First-principles data

Within DFT-r2SCAN, substitutional fluorine on the oxygen site (F_O) (next to 3 Na, 2 Ni and 1 Pb) in Na2NiPbO4 (space group No. 10) (dopant: F, 12.5%) (remark: doubtful: the moment doesn't fit the electron count, so bands are partly filled on this k-mesh) is found to have a calculated largest Eg near the Fermi energy of 0.944 eV and a calculated electronic gap between occupied and empty levels of 0.000 eV.
Within WC, beta-tellurium trioxide is found to have a calculated largest Eg near the Fermi energy of 1.484 eV and a calculated electronic gap between occupied and empty levels of 1.484 eV. As measured, it has a band gap of 3.25 eV (VF3-type rhombohedral (phase I, beta-TeO3), powder).
Within optB88-vdW, Hf substituting for La in SrLa2O4 (space group Fd-3m) (1 in 8) (remark: doubtful: the moment doesn't fit the electron count, so bands are partly filled on this k-mesh) is found to have a calculated largest Eg near the Fermi energy of 3.158 eV and a calculated electronic gap between occupied and empty levels of 0.000 eV.
Within DFT-HSE06, substitutional sulfur on the tellurium site (S_Te) (site 1 of 2) in SrSn2Te3 (space group No. 12) (site fraction 1/15) (remark: doubtful: the cells may differ in a second way, such as a distortion that only some of them made, so their differences needn't come from the stated change) is found to have a calculated largest Eg near the Fermi energy of 1.408 eV and a calculated electronic gap between occupied and empty levels of 1.408 eV.
GeSiCSn (space group No. 24) was studied in DFT-r2SCAN, where its calculated largest Eg near the Fermi energy equals 0.621 eV and its calculated electronic gap between occupied and empty levels equals 0.621 eV.
Within r2SCAN+SOC, a neutral N vacancy (site 1 of 4) in Y6ScGaN8 (space group P2/m) (32-atom cell) is found to have a calculated largest Eg near the Fermi energy of 0.745 eV and a calculated electronic gap between occupied and empty levels of 0.000 eV.
Within DFT-r2SCAN, a neutral He interstitial in In6GaAlN8 (space group P3m1) (32-atom cell) is found to have a calculated largest Eg near the Fermi energy of 0.800 eV and a calculated electronic gap between occupied and empty levels of 0.800 eV.
Within DFT-HSE06, Cd4AlZn7S12 (space group No. 156) (dopant pair: middle) is found to have a calculated largest Eg near the Fermi energy of 2.307 eV and a calculated electronic gap between occupied and empty levels of 0.000 eV.
Substitutional mercury on the silver site (Hg_Ag) in Ag2MnF5 (space group No. 15) (site fraction 1/8) was studied in DFT-HSE06, where its calculated largest Eg near the Fermi energy equals 1.670 eV, its calculated electronic gap between occupied and empty levels equals 1.670 eV, its net spin magnetization integrated over the cell equals 1 μB and its maximum atom-resolved spin moment equals 3.461 μB.
Substitutional bromine on the oxygen site (Br_O) (2-fold site) in beta-zinc molybdate (site fraction 1/16) was studied in DFT-HSE06, where its calculated largest Eg near the Fermi energy equals 2.261 eV, its calculated electronic gap between occupied and empty levels equals 2.261 eV and its net spin magnetization integrated over the cell equals 1 μB. Experimentally, undoped ZnMoO4 (wolframite, P2/c) has a band gap of 3.22 eV.
Within DFT-r2SCAN, Ge substituting for Sn in SnGa4O7 (space group Pmn21) (1 in 4) is found to have a calculated largest Eg near the Fermi energy of 3.176 eV and a calculated electronic gap between occupied and empty levels of 3.176 eV.
Within r2SCAN+rVV10, ZrMo2O8 (space group C2/m) is found to have a calculated largest Eg near the Fermi energy of 3.311 eV and a calculated electronic gap between occupied and empty levels of 3.311 eV.
Substitutional silver on the strontium site (Ag_Sr) (12-fold site) in Ruddlesden–Popper Sr3Ti2O7 (site fraction 1/6) was studied in DD-r2SCANH, where its calculated largest Eg near the Fermi energy equals 2.193 eV, its calculated electronic gap between occupied and empty levels equals 0.000 eV, its net spin magnetization integrated over the cell equals 1 μB and its maximum atom-resolved spin moment equals 0.444 μB. Experiment gives undoped Sr3Ti2O7 (I4/mmm) a band gap of 3.14 eV (powder, UV-visible diffuse reflectance).
A neutral selenium vacancy defect (Vac_Se) in AgBiOSe (space group No. 129) (supercell size: 32 atoms) was studied in MN12-SX, where its calculated largest Eg near the Fermi energy equals 0.898 eV and its calculated electronic gap between occupied and empty levels equals 0.898 eV. When undoped AgBiOSe (P4/nmm) is measured, the band gap is 0.96 eV (powder, optical characterization).
Within HSE06+D3(BJ), substitutional indium on the tin site (In_Sn) (site 2 of 3) in Sn3PtS5Se3 (space group No. 156) (site fraction 1/9) is found to have a calculated largest Eg near the Fermi energy of 0.998 eV and a calculated electronic gap between occupied and empty levels of 0.000 eV.
Within DFT-HSE06, substitutional tantalum on the copper site (Ta_Cu) in chalcopyrite copper indium sulfide (site fraction 1/8) (remark: doubtful: the moment doesn't fit the electron count, so bands are partly filled on this k-mesh) is found to have a calculated largest Eg near the Fermi energy of 0.418 eV, a calculated electronic gap between occupied and empty levels of 0.000 eV, a net spin magnetization integrated over the cell of 1.75 μB and a maximum atom-resolved spin moment of 0.917 μB. In experiments on undoped CuInS2 (I-42d), the band gap is 1.55 eV (bulk).
Substitutional phosphorus on the oxygen site (P_O) (site 4 of 4) in Ba3Sr4O7 (space group No. 71) (site fraction 1/14) was studied in HSE12s, where its calculated largest Eg near the Fermi energy equals 1.546 eV, its calculated electronic gap between occupied and empty levels equals 1.546 eV, its net spin magnetization integrated over the cell equals 1 μB and its maximum atom-resolved spin moment equals 0.647 μB.
O substituting for N (site 4 of 6) in ScGa2Al3N6 (space group P3m1) (1 in 18) was studied in OFR2, where its calculated largest Eg near the Fermi energy equals 2.370 eV and its calculated electronic gap between occupied and empty levels equals 0.000 eV.
Within DFT-r2SCAN, C substituting for N (site 2 of 5) in Sc7InN8 (space group Pmmm) (1 in 16) (remark: doubtful: the moment doesn't fit the electron count, so bands are partly filled on this k-mesh) is found to have a calculated largest Eg near the Fermi energy of 0.294 eV and a calculated electronic gap between occupied and empty levels of 0.000 eV.
Zn substituting for Ag (site 2 of 2) in Ag2SbAlTe4 (space group I-4) (1 in 10) was studied in revPBE0, where its calculated largest Eg near the Fermi energy equals 0.895 eV and its maximum atom-resolved spin moment equals 0.071 μB.
Within HSE12, neutral copper in an interstitial position (Cu_i) in BeZnSe2 (space group No. 8) (supercell size: 32 atoms) is found to have a calculated largest Eg near the Fermi energy of 2.488 eV, a calculated electronic gap between occupied and empty levels of 0.477 eV, a net spin magnetization integrated over the cell of 1 μB and a maximum atom-resolved spin moment of 0.139 μB.
X1-lanthanum oxyorthosilicate was studied in DD-RSH-CAM, where its calculated largest Eg near the Fermi energy equals 7.750 eV and its calculated electronic gap between occupied and empty levels equals 7.750 eV. Measurements on it find an optical gap of 4.94 eV (undoped, indirect Tauc plot, diffuse reflectance).
Substitutional sulfur on the chlorine site (S_Cl) in La2CN3Cl (space group No. 65) (site fraction 1/4) was studied in DFT-HSE06 (remark: doubtful: a missing or small moment may come from starting with too little spin, or none), where its calculated largest Eg near the Fermi energy equals 2.655 eV, its calculated electronic gap between occupied and empty levels equals 0.000 eV, its net spin magnetization integrated over the cell equals 0.000 μB and its maximum atom-resolved spin moment equals 0.000 μB.
MgH6Cu3O6Cl2 (space group No. 164) was studied in N12, where its calculated largest Eg near the Fermi energy equals 0.353 eV and its calculated electronic gap between occupied and empty levels equals 0.353 eV.
Within SOGGA11-X, substitutional cobalt on the mercury site (Co_Hg) in mercury oxide (HgO) (space group No. 154) (dopant: Co, 8.33%) (remark: doubtful) is found to have a calculated largest Eg near the Fermi energy of 3.657 eV. In the lab, undoped HgO (montroydite, Pnma) shows a band gap of 1.9 eV.
Within DFT-HSE06, a neutral F interstitial in Ag3SbF12 (space group P-1) (32-atom cell) is found to have a calculated largest Eg near the Fermi energy of 0.655 eV, a calculated electronic gap between occupied and empty levels of 0.655 eV, a net spin magnetization integrated over the cell of 1 μB and a maximum atom-resolved spin moment of 0.665 μB.
Ca2SnSe4 (space group No. 55) was studied in DFT-HSE06 (remark: doubtful), where its calculated largest Eg near the Fermi energy equals 0.956 eV.
Within DFT-HSE06, As substituting for Se (next to 4 Zn) in CdZn3Se2Te2 (space group Pmm2) (1 in 8) is found to have a calculated largest Eg near the Fermi energy of 1.581 eV and a calculated electronic gap between occupied and empty levels of 0.000 eV.
Within PBE0, Hg7STe6 (space group No. 119) is found to have a calculated largest Eg near the Fermi energy of 0.400 eV and a calculated electronic gap between occupied and empty levels of 0.400 eV.
Within DFT-HSE06, substitutional nitrogen on the oxygen site (N_O) (site 2 of 4) in Na2BSO4F3 (space group No. 2) (dopant: N, 12.5%) is found to have a calculated largest Eg near the Fermi energy of 3.765 eV, a calculated electronic gap between occupied and empty levels of 3.116 eV, a net spin magnetization integrated over the cell of 1 μB and a maximum atom-resolved spin moment of 0.527 μB.
Sn4Ge4S3Se5 (space group Pm) was studied in PBE0, where its calculated largest Eg near the Fermi energy equals 1.779 eV and its calculated electronic gap between occupied and empty levels equals 1.779 eV.
A neutral indium vacancy defect (Vac_In) (site 2 of 3) in In3PAs2 (space group No. 4) (supercell size: 24 atoms) was studied in DFT-HSE06, where its calculated largest Eg near the Fermi energy equals 0.649 eV and its calculated electronic gap between occupied and empty levels equals 0.000 eV. Experimentally, undoped In3PAs2 (alloy, F-43m) has a band gap of 0.7 eV (0 K, transmission edge and photoluminescence).